Computed values

With LDA, we obtain for La3Cu2Zn7 (1 0 0) in C2/m, #12 (8.8 Å film) (remark: doubtful: it includes the strain energy of another functional's geometry) a surface formation energy of 1.12 J m-2. Calculations on HfTiNi2Ge4 in P4mm, #99 with SCAN+rVV10 yield a density of states N(E) averaged over approximately EF ± 0.4 eV of 0.643 states/eV per atom. With optB88-vdW, we obtain for a substitutional ruthenium impurity at the iridium site in ZrIrP in P31m, #157 (1 in 9) a density of states N(E) averaged over approximately EF ± 0.4 eV of 0.544 states/eV per atom. With N12-SX, we obtain for a sheet of ZrSe2 in R-3m (2 layers) an IP of 6.02 eV. In the lab, ZrSe2 (P-3m1) shows an ionisation energy of 6.12 eV (single crystal, (001) face, photoemission). Calculations on ScCr2Te4 (0 0 1) in C2/m, #12 (6.1 Å film) with LDA (remark: doubtful) yield a workfunction of 5.14 eV. With r2SCAN, we obtain for a substitutional chromium impurity at the vanadium site (site 2 of 4) in CaV4O10 in Pm, #6 (1 in 8) (remark: doubtful) a ΔE_sub of 2.18 eV. Calculations on Sc2Ru3In in Cmmm with LDA (VWN) yield a density of states N(E) averaged over approximately EF ± 0.2 eV of 0.968 states/eV per atom. Calculations on a substitutional lead impurity at the antimony site in Ti5CuSb3 in P63/mcm, #193 (1 in 12) with PBEsol yield a ΔE_sub of 1.21 eV. Calculations on LaRuIn5 in P4/mmm, #123 with r2SCAN+SOC yield a density of states N(E) averaged over approximately EF ± 0.4 eV of 0.414 states/eV per atom. Calculations on GaAlSe3 in Cmc21, #36 with r2SCAN+D4 (remark: doubtful: it includes the strain energy of another functional's geometry) yield a formation energy from the elements of -0.83 eV atom⁻¹. Calculations on ScTiPd2 in P4/mmm, #123 with LDA yield a density of states N(E) averaged over approximately EF ± 0.2 eV of 1.157 states/eV per atom and an average band velocity magnitude at EF of 3.149 10⁵ m/s. Calculations on PtAu (1 0 0) in Cmmm, #65 (6.9 Å film) with vdW-DF3-opt1 (remark: doubtful: it includes the strain energy of another functional's geometry) yield a surface formation energy of 2.13 J m-2. With SCAN+rVV10, we obtain for MnAu4Ag (1 0 1) in P4/mmm, #123 (9.4 Å film) (remark: not the ground state; doubtful: it includes the strain energy of another functional's geometry) a surface formation energy of 1.53 J m-2. Calculations on SnGe2Se2Te (1 0 0) in Cmc21, #36 (8.7 Å film) with HSE06 yield a computed electronic band gap of 1.12 eV. Calculations on TaMoO4 (1 1 0) in I41md, #109 (7.3 Å film) with MS0 yield a workfunction of 5.05 eV. With PBEsol, we obtain for the (001) surface of IrBiSe in P213 (9.4 Å film) a workfunction of 4.58 eV.